Calculated properties

1. Mo3Co4Sn2 (P-3m1), +2.25% shear deformation between [1-100] and [0001]: HISS density of states N(E) averaged over approximately E_F ± 0.2 eV 0.331 states/eV per atom, spin polarization ratio near the Fermi energy 20.86 %, highest spin magnetic moment among all atomic sites 1.831 Bohr magnetons
2. Bi2PS (R-3m): DFT-LDA average Fermi velocity 8.666 10⁵ m/s
3. C6H10Br2HgN2S4 (P-1), under 6 GPa: r2SCAN+D3(BJ) mean atomic volume 11.0 Å³ per atom; vs experiment: C6H10Br2HgN2S4 (P-1) at ambient pressure: volume 14.02 Å³/atom (293 K, diffraction)
4. SrScAgTe3 (Cmcm): r²SCAN crystal density 5.851 g cm⁻³, mean nearest-neighbor separation 2.894 Å, lattice constant a 4.349 Å, b 14.55 Å, lattice parameter c 11.18 Å, shortest distance between silver and a neighbouring atom 2.745 Å
5. SiSb (R3m): DFT-LDA (remark: doubtful: the gap is so narrow that the bands may be crossed or inverted) theoretical lowest direct band-gap energy E_dir 0.873 eV
6. Sn3SeTe2 (C2/c), -2.4% biaxial strain in the (001) plane: r²SCAN E_strained − E_unstrained 7.246 meV per atom, half-trace of the in-plane stress tensor (compression negative) -1.603 GPa
7. Si3Ge6C (R3m): GGA-PBEsol density of states N(E) averaged over approximately E_F ± 0.2 eV 0.080 states/eV per atom
8. Y2AsSb (P3m1): GGA-PBEsol density of states N(E) averaged over approximately E_F ± 0.2 eV 0.183 states/eV per atom
9. TiW3C2N2 (P3m1): PET-OMat-S (machine-learned potential) (remark: without LO-TO splitting) maximum zone-center phonon frequency (no LO-TO splitting) 707 1/cm
10. Y3Co7Ni2 (R-3m): HSE density of states N(E) averaged over approximately E_F ± 0.4 eV 0.309 states/eV per atom, spin polarization ratio near the Fermi energy 12.01 %, highest spin magnetic moment among all atomic sites 2.020 Bohr magnetons
11. C2H2N4O12 (P2_1/c), (010) biaxial strain, ε_∥ = +2.4%, ε_⊥ = 0: DFT-LDA theoretical bandgap energy 4.06 eV
12. TlInCl6 (C2), ε_biax = -1.2% in the (001) plane: PET-OMat-S+D3(BJ) (machine-learned potential) mean atomic volume 27.0 Å³ per atom
13. Ag2Cu5 (I4/mmm), input symmetry Immm: HSE theoretical bandgap energy 0.00 eV
14. Pb4Se3Te, free-standing 2D crystal: HSEsol (remark: doubtful) conduction band minimum below the vacuum level 3.11 eV
15. Cu2Zn3Ga3 (R32): SG4 theoretical bandgap energy 0.00 eV
16. Ru5InAl4 (P4/mmm): MS0 density of states N(E) averaged over approximately E_F ± 0.2 eV 0.837 states/eV per atom
17. HfMn3Ga8 (P3m1), under 1.5 GPa: GGA-PBEsol optical reflectivity at a wavelength of 589 nm 59.02 %, refractive index n (λ = 589 nm) 3.348, optical constant k at λ = 589 nm 3.711, refractive index n (λ = 193 nm) 0.802, optical constant k at λ = 193 nm 2.746
18. TaTi7N4 (P3m1): DFT-LDA (remark: doubtful: it includes the strain energy of another functional's geometry) formation enthalpy -1.51 eV per atom
19. ScSeF (C2/m): HSE06+D3(BJ) (remark: doubtful: it includes the strain energy of another functional's geometry) formation enthalpy -2.85 eV per atom
20. LaAu (R-3m): r²SCAN mean atomic volume 29.9 Å³ per atom
21. Fe3Ni (Cmmm): OFR2 (remark: doubtful: it includes the strain energy of another functional's geometry) formation enthalpy 0.01 eV per atom
22. Ga6AlBN4As4 (P1), +3% biaxial strain in the (001) plane: r²SCAN longest Al–X distance (X = first-shell neighbor) 1.870 Å, out-of-plane strain ε_⊥ for the (001) orientation -1.751 %
23. InGa4AlAs6 (Pmm2): HSE theoretical lowest direct band-gap energy E_dir 1.344 eV, median energy of optical transitions 4.922 eV
24. MnTe (I-4m2): optB86b-vdW mean atomic volume 29.7 Å³ per atom; vs experiment: MnTe (P63/mmc): volume 24.89 Å³/atom (diffraction)
25. BaCeCo2O6 (P4/mmm): r²SCAN mean atomic volume 11.2 Å³ per atom
26. PbSi5Ge6 (C222): r²SCAN mean atomic volume 22.7 Å³ per atom
27. CdLi4As2 (R-3m): DFT-LDA density of states N(E) averaged over approximately E_F ± 0.2 eV 0.098 states/eV per atom
28. Zr2TiPd2Ni2As4 (Pm), +1.5% biaxial strain in the (001) plane: r²SCAN E_strained − E_unstrained 5.043 meV per atom, half-trace of the in-plane stress tensor (compression negative) 3.269 GPa
29. CoSnF6 (I4/m), no spin: GGA-PBEsol mean atomic volume 14.4 Å³ per atom; vs experiment: CoSnF6 (R-3): volume 13.65 Å³/atom (diffraction)
30. ZrAg2Ga (Fm-3m): SOGGA density of states N(E) averaged over approximately E_F ± 0.2 eV 0.326 states/eV per atom, average Fermi velocity 7.144 10⁵ m/s
31. MgCd2Hg2Te5 (I-4m2), -1% strain applied along the [001] axis: HSE mean atomic volume 34.9 Å³ per atom
32. Sr4Te3S (Pm-3m): DFT-LDA theoretical lowest direct band-gap energy E_dir 1.584 eV